Computed values

As measured, NiSi (Pnma) has a highest zone-centre phonon of 398 cm⁻¹ (film, Raman scattering at room temperature). We ran DFT-r2SCAN on NiSi (P4/nmm, No. 129) (remark: without LO-TO splitting) and found that its highest zone-center phonon frequency is 423 cm-1.

When ZnAl4As4S (R3m, No. 160) (using the ZnGa4As4S cell parameters) is calculated with PET-OMat-S (machine-learned potential) (remark: without LO-TO splitting), the highest zone-center phonon frequency is 430 cm-1.

When Sn2GeSe3 (P3m1, No. 156) (+1.6% equibiaxial strain in (11-20), other strain components zero) is calculated with SOGGA11 (remark: doubtful: differences from other cells or methods may come from unequal k-meshes, smearings or other settings; without LO-TO splitting), the highest zone-center phonon frequency is 176 cm-1.

We ran DFT-r2SCAN on La2Zn2PSbO2 (P4mm, No. 99) (+3% axial strain along [100] at fixed cross-section) (remark: without LO-TO splitting) and found that its highest zone-center phonon frequency is 412 cm-1.

When HfZrV2Si2 (I4mm, No. 107) (using the HfZrNb2Si2 cell parameters) is calculated with PET-MAD-S 1.6 (machine-learned potential) (remark: without LO-TO splitting), the highest zone-center phonon frequency is 318 cm-1.

When HgCdSSe (P63mc, No. 186) is calculated with DFT-r2SCAN (remark: without LO-TO splitting), the highest zone-center phonon frequency is 277 cm-1.

When Sn4CGe3 (P-4m2, No. 115) is calculated with DFT-HSE06 (remark: without LO-TO splitting), the highest zone-center phonon frequency is 450 cm-1.

When Sc2PbHfO6 (R3, No. 146) (using the Sc2PbTiO6 cell parameters) is calculated with SevenNet-0 (machine-learned potential) (remark: without LO-TO splitting), the highest zone-center phonon frequency is 661 cm-1.

We ran SevenNet-l3i5 (machine-learned potential) on Ba2ScZrO6 (Fm-3m, No. 225) (remark: without LO-TO splitting) and found that its highest zone-center phonon frequency is 720 cm-1.

In the lab, unstrained ZrSiO4 (I41/a) shows a highest zone-centre phonon of 887 cm⁻¹ (298 K, Raman). When reidite (ZrSiO4) (I41/a, No. 88) (+0.8% (001) biaxial strain) is calculated with rigid-ion Morse (force field) (remark: without LO-TO splitting), the highest zone-center phonon frequency is 902 cm-1.

We ran PET-OMat-S (machine-learned potential) on BeCu2BrCl3 (Cm, No. 8) (-0.8% (010) biaxial strain) (remark: without LO-TO splitting) and found that its highest zone-center phonon frequency is 526 cm-1.

When Mg6S5Se (C2/m) is calculated with PET-OMAD-S (machine-learned potential) (remark: without LO-TO splitting), the highest zone-center phonon frequency is 350 cm-1.

We ran DFT-PBEsol on B3P2Sb (P3m1, No. 156) (+0.5% (0001) biaxial strain) (remark: without LO-TO splitting) and found that its highest zone-center phonon frequency is 790 cm-1.

When CaFe2Al3 (P4/mmm, No. 123) (strained +1.12% in shear between [110] and [001]) is calculated with DFT-HSE06 (remark: without LO-TO splitting), the highest zone-center phonon frequency is 346 cm-1.

When AgIn2AsTe2 (I-4m2, No. 119) is calculated with DFT-PBEsol (remark: without LO-TO splitting), the highest zone-center phonon frequency is 204 cm-1.

When LaBiRuAlO6 (R3) (at 3 GPa) is calculated with DFT-PBEsol (remark: without LO-TO splitting), the highest zone-center phonon frequency is 723 cm-1.

We ran DFT-PBEsol on MgAl3O (Pm-3m) (remark: without LO-TO splitting) and found that its highest zone-center phonon frequency is 242 cm-1.

When ordered Ga0.2Al0.8As (I-4m2, No. 119) is calculated with PET-OMAD-S (machine-learned potential) (remark: without LO-TO splitting), the highest zone-center phonon frequency is 385 cm-1.

When CoPt5Fe2 (I4/mmm, No. 139) is calculated with PET-OMat-S (machine-learned potential) (remark: without LO-TO splitting), the highest zone-center phonon frequency is 219 cm-1.

We ran HSE12 on Y2AgF8 (C2/m, No. 12) (remark: without LO-TO splitting) and found that its highest zone-center phonon frequency is 492 cm-1.

When Ba2AlTaO6 (Fm-3m, No. 225) (8 GPa) is calculated with DFT-PBEsol (remark: without LO-TO splitting), the highest zone-center phonon frequency is 828 cm-1.

We ran DFT-r2SCAN on CdIn2GeSbAs3 (Cm, No. 8) (uniaxial strain ε = +1.5% along [010]) (remark: doubtful: differences from other cells or methods may come from unequal k-meshes, smearings or other settings; without LO-TO splitting) and found that its highest zone-center phonon frequency is 249 cm-1.

When CaAcGaO4 (I4mm) is calculated with DFT-r2SCAN (remark: without LO-TO splitting), the highest zone-center phonon frequency is 660 cm-1.

We ran HSE03 on Sc2Se (P4/nmm) (on the lattice of Sc2S) (remark: without LO-TO splitting) and found that its highest zone-center phonon frequency is 278 cm-1.

We ran SevenNet-0+D3(BJ) (machine-learned potential) on BiSbS3 (Pmn21) (remark: without LO-TO splitting) and found that its highest zone-center phonon frequency is 282 cm-1.

We ran MACE-MPA-0 (machine-learned potential) on Sc3GeSe2 (Immm) (+3% uniaxial strain along [100], other dimensions held) (remark: without LO-TO splitting) and found that its highest zone-center phonon frequency is 228 cm-1.

We ran DFT-r2SCAN on Be3ZnSe4 (P-43m, No. 215) (10 GPa) (remark: without LO-TO splitting) and found that its highest zone-center phonon frequency is 620 cm-1.

When ordered Hg0.25Mg0.75Te (Amm2, No. 38) (uniaxial strain ε = +2% along [001]) is calculated with DFT-r2SCAN (remark: without LO-TO splitting), the highest zone-center phonon frequency is 280 cm-1.

We ran PET-OMat-S (machine-learned potential) on Sn4GeTe5 (I4) (+1.12% shear strain between [100] and [001]) (remark: doubtful: the cells may differ in a second way, such as a distortion that only some of them made, so their differences needn't come from the stated change; without LO-TO splitting) and found that its highest zone-center phonon frequency is 129 cm-1.

When Hf6ZnAg5 (Cmm2) is calculated with DFT-r2SCAN (remark: without LO-TO splitting), the highest zone-center phonon frequency is 168 cm-1.

We ran DFT-r2SCAN on CdMg2OTe2 (C222) (remark: without LO-TO splitting) and found that its highest zone-center phonon frequency is 341 cm-1.

We ran DFT-HSE06 on Ni2PdS4 (Cmmm) (remark: without LO-TO splitting) and found that its highest zone-center phonon frequency is 359 cm-1.